Computed values

Q: What does PBEsol give for Li4HgSb2 in R-3m (remark: without LO-TO splitting)?
A: The top zone-centre optical mode is 351 cm⁻¹.

Q: What does HISS give for the Pd-Ag-Zn compound Pd2AgZn in Fm-3m, No. 225 (pressurized to 16 GPa) (remark: without LO-TO splitting)?
A: The top zone-centre optical mode is 236 cm⁻¹.

Q: What does MACE-MPA-0 (machine-learned potential) give for the magnesium zirconium carbide MgZr2C in R3m, No. 160 (remark: without LO-TO splitting)?
A: The top zone-centre optical mode is 462 cm⁻¹.

Task: estimate the EAM (force field) result for the Ta-Au compound Ta4Au in Fmmm, No. 69 (remark: doubtful: it relaxed to a cell whose proportions differ from the given one's by over 8%; without LO-TO splitting).
Answer: top zone-centre optical mode 162 cm⁻¹

Task: estimate the r2SCAN result for Cd3STe2 in Imm2, No. 44 (remark: without LO-TO splitting).
Answer: top zone-centre optical mode 261 cm⁻¹

Q: What does PBEsol give for the lithium copper scandium selenide LiCuSc2Se4 in I-42m, No. 121 (remark: without LO-TO splitting)?
A: The top zone-centre optical mode is 324 cm⁻¹.

Task: estimate the PET-MAD-S 1.6 (machine-learned potential) result for SiC in Imm2, No. 44 (pressurized to 10 GPa) (remark: without LO-TO splitting).
Answer: top zone-centre optical mode 957 cm⁻¹
Experiment gives SiC (3C (zinc blende), F-43m) at ambient pressure a highest zone-centre phonon of 797.5 cm⁻¹ (292 K, FTIR reflectance).

Task: estimate the HSE06+D3 result for AgH4MoNO4 in I-4 (remark: without LO-TO splitting).
Answer: top zone-centre optical mode 3331 cm⁻¹

Q: What does LDA give for chalcopyrite AgGaSe2 in I-42d (remark: without LO-TO splitting)?
A: The top zone-centre optical mode is 246 cm⁻¹.
When AgGaSe2 (I-42d) is measured, the highest zone-centre phonon is 252.1 cm⁻¹ (polarised infrared spectroscopy).

Task: estimate the r2SCAN result for Li2H4O2BrI in Pmm2 (+0.5% uniaxial strain along [001]) (remark: without LO-TO splitting).
Answer: top zone-centre optical mode 3601 cm⁻¹

Q: What does HSE06 give for the Nb-Co-Ni-Al compound NbCoNiAl in F-43m, No. 216 (remark: doubtful; without LO-TO splitting)?
A: The top zone-centre optical mode is 303 cm⁻¹.

Task: estimate the r2SCAN result for the K-Mg-Bi compound KMg4Bi3 in R-3m, No. 166 (remark: without LO-TO splitting).
Answer: top zone-centre optical mode 288 cm⁻¹

Task: estimate the r2SCAN result for the barium mercury sulfide BaHgS2 in R-3m, No. 166 (remark: without LO-TO splitting).
Answer: top zone-centre optical mode 370 cm⁻¹

Q: What does PET-OMat-S+D3(BJ) (machine-learned potential) give for GaAl4Sb5 in Cm (remark: without LO-TO splitting)?
A: The top zone-centre optical mode is 327 cm⁻¹.

Q: What does PBEsol give for TiSi2C3 in P63mc (+3% uniaxial strain along [0001]) (remark: without LO-TO splitting)?
A: The top zone-centre optical mode is 813 cm⁻¹.

Q: What does PET-MAD-S 1.6 (machine-learned potential) give for Cu2La2Mg2Si3Ge in C2, No. 5 (remark: without LO-TO splitting)?
A: The top zone-centre optical mode is 387 cm⁻¹.

Q: What does LDA give for the Y-Pd-Ag compound Y2PdAg in P4/mmm, No. 123 (remark: without LO-TO splitting)?
A: The top zone-centre optical mode is 180 cm⁻¹.

Task: estimate the PBEsol result for chalcopyrite MgGeP2 (ε = +2.4% along [001], all other strain components zero) (remark: without LO-TO splitting).
Answer: top zone-centre optical mode 370 cm⁻¹

Q: What does r2SCAN give for Hg4ZnSe4Te in I-4m2, No. 119 (remark: without LO-TO splitting)?
A: The top zone-centre optical mode is 191 cm⁻¹.

Task: estimate the PBEsol result for the Sc-Hf-Cu compound Sc2HfCu2 in P-3m1, No. 164 (remark: without LO-TO splitting).
Answer: top zone-centre optical mode 218 cm⁻¹

Task: estimate the HSE06 result for the Zr-Co-Ir-In compound Zr2CoIr3In2 in C222, No. 21 ((010) in-plane biaxial strain of +3%) (remark: without LO-TO splitting).
Answer: top zone-centre optical mode 245 cm⁻¹

Q: What does SevenNet-l3i5 (machine-learned potential) give for VCrPt4 in Pmmm (+1.5% uniaxial strain along [010]) (remark: without LO-TO splitting)?
A: The top zone-centre optical mode is 226 cm⁻¹.

Q: What does HSE06 give for the yttrium chromium fluoride YCrF6 in R-3, No. 148 ((0001) in-plane biaxial strain of -3%) (remark: without LO-TO splitting)?
A: The top zone-centre optical mode is 641 cm⁻¹.

Q: What does PET-MAD-S 1.6 (machine-learned potential) give for the W-Pt-Al compound W6PtAl in Pm-3, No. 200 (remark: without LO-TO splitting)?
A: The top zone-centre optical mode is 334 cm⁻¹.